Computed values

Within r²SCAN, the strontium lead sulfide SrPbS₂ in I4₁/amd is found to have an energy of formation of -1.57 eV/atom. the barium zirconium oxide BaZrO₃ in Imma was studied in r²SCAN (remark: without LO-TO splitting), where its top optical phonon equals 799 cm-1. In experiments on BaZrO3 (cubic perovskite, Pm-3m), the highest zone-centre phonon is 520 cm⁻¹ (ceramic, IR spectroscopy). Li₂Ge₂O₅ in Ccc2 was studied in r²SCAN (remark: without LO-TO splitting), where its top optical phonon equals 984 cm-1. Within r²SCAN, SrMgHg2 in P4/mmm is found to have a width of the hyperbolic range of photon energy of 0.00 eV, a chroma C* of 16, a lightness L* of 88, a redness a* of -3, a yellowness b* of 16 and a least plasma energy over polarisations of 4.53 eV.